DFT results

compound, space group, system, experiment, theory, average volume per atom [Å³/atom]
orthorhombic ordered Ga₀.₇₅Al₀.₂₅As₀.₂₅Sb₀.₇₅, Pmm2, +2.4% biaxial strain in the (100) plane, -, HSE06 hybrid DFT, 28.4
orthorhombic NbW₃CN₃, Pmm2, -, -, r2SCAN meta-GGA, 10.4
orthorhombic Sc₂NiSb, Amm2, -, -, r2SCAN+rVV10, 19.9
triclinic Zr₄W, P-1, -, -, DFT (PBEsol), 20.7
tetragonal Ba₃MgAg₂, P4/mmm, -, -, DFT (PBEsol), 34.2
SnCd3SeTe3, R3m, -, -, HSE06 hybrid DFT, 34.4
K2LaAgI6, P-3m1, -, -, DFT (PBEsol), 42.3
wurtz-kesterite Cu₂ZnSiS₄, -, -0.75% biaxial strain in the (001) plane, "unstrained Cu2ZnSiS4 (Pmn21): volume = 18.26 Å³/atom (296 K, diffraction)", r2SCAN+D4, 17.6
trigonal LuMn₂O₆, P-31m, -, -, r2SCAN meta-GGA, 10.8
monoclinic Cu₂CdSnSe₃Te, Cm, -, -, r2SCAN meta-GGA, 25.9
rhombohedral YInSe₂, R-3m, -, -, r2SCAN meta-GGA, 28.6
rhombohedral InGa₅Sb₆, R3, +2% biaxial strain in the (0001) plane, -, DFT (PBEsol), 30.4
orthorhombic Ba₃La, Pmm2, -, -, DFT-LDA, 45.9
orthorhombic ordered Hf₀.₅Zr₀.₅Au, Pmmm, -, -, PET-OMAD-S (machine-learned potential), 18.7
orthorhombic PtSi, -, +1.5% biaxial strain in the (100) plane, unstrained PtSi (Pnma): volume = 14.95 Å³/atom (diffraction), DFT-LDA, 15.0
MAX-phase Zr₂InN, -, +2% biaxial strain in the (11-20) plane, -, PET-OMAD-S (machine-learned potential), 17.5
orthorhombic CuAsSe, Pnma, -, CuAsSe (Pbcn): volume = 21.29 Å³/atom (diffraction), HSE06 hybrid DFT, 21.8
orthorhombic ZnGeN2, Pna21, -, volume = 11.40 Å³/atom (diffraction), DFT (PBEsol), 11.3
rhombohedral PbSnS₂, R-3m, +1% biaxial strain in the (0001) plane, -, DFT (PBEsol), 24.9
WPt2, Immm, -2.25% uniaxial strain along [100], -, PET-OMAD-S (machine-learned potential), 14.8
trigonal RbLiCdF₆, P312, -, -, PET-MAD-S 1.6 (machine-learned potential), 17.1
trigonal HfPtSe₃Te, P3m1, -, -, optB88-vdW, 25.8
monoclinic ordered Mg₀.₄Zn₀.₄Cd₀.₂O, Cm, -, -, r2SCAN meta-GGA, 12.6
monoclinic Ba₂CuAgCd₂S₅, Cm, +0.75% biaxial strain in the (001) plane, -, r2SCAN meta-GGA, 24.0
trigonal In₃P₂Sb, P3m1, -, -, r2SCAN meta-GGA, 28.7
cubic Ti₅Pt₃, Im-3m, -, -, DFT (PBEsol), 15.3
cubic SrLaAgGe, F-43m, -, -, MACE-MPA-0 (machine-learned potential), 27.5
orthorhombic TiRh₂, Cmmm, +0.5% biaxial strain in the (001) plane, -, HSE06 hybrid DFT, 14.1
monoclinic As₂OSe₂, C2/m, -, -, MACE-MPA-0+D3(BJ) (machine-learned potential), 22.3
orthorhombic ScHf₂N₃, Immm, -, -, DFT (PBEsol), 11.3
tetragonal ScAl₂N₃, I-4m2, -, -, DFT (PBEsol), 11.7
rhombohedral ordered Hg₀.₄Zn₀.₆S₀.₆Se₀.₄, R3m, -, -, DFT (PBEsol), 22.7